rhombohedral Sn$_{2}$GeSi (R3m, #160); HSE06; theoretical smallest valence-to-conduction band gap at the same k-point: 0.501 eV
tetragonal Ag$_{3}$CuCl$_{4}$ (I-42m, #121), biaxially strained by +1.2% in the (100) plane; DD-r²SCANH; theoretical smallest valence-to-conduction band gap at the same k-point: 3.103 eV
rhombohedral ZnAlPS (R3m, #160), (10-10) biaxial strain, ε$_{∥}$ = +2%, ε$_{⊥}$ = 0; PBEsol+U; theoretical smallest valence-to-conduction band gap at the same k-point: 1.863 eV
tetragonal ZrSe$_{2}$ (I-42d, #122); HSE06@PBE; theoretical smallest valence-to-conduction band gap at the same k-point: 2.794 eV; vs experiment: ZrSe2 (P-3m1): smallest direct gap 1.61 eV
2H β-GaSe, uniaxially strained by +0.75% along [1-100]; mTASK; theoretical smallest valence-to-conduction band gap at the same k-point: 2.336 eV; vs experiment: unstrained GaSe (P63/mmc): smallest direct gap 1.97 eV (powder, diffuse reflectance)
KSbTe2 (C2/c); HSE06; theoretical smallest valence-to-conduction band gap at the same k-point: 1.570 eV
monoclinic Li$_{2}$Mg$_{2}$TlGaO$_{6}$ (C2, #5), biaxially strained by +0.75% in the (001) plane; HSE06; theoretical smallest valence-to-conduction band gap at the same k-point: 3.489 eV
orthorhombic Sr$_{2}$ZnO$_{3}$ (Pnma, #62), biaxially strained by -1% in the (100) plane; PBE0; theoretical smallest valence-to-conduction band gap at the same k-point: 5.106 eV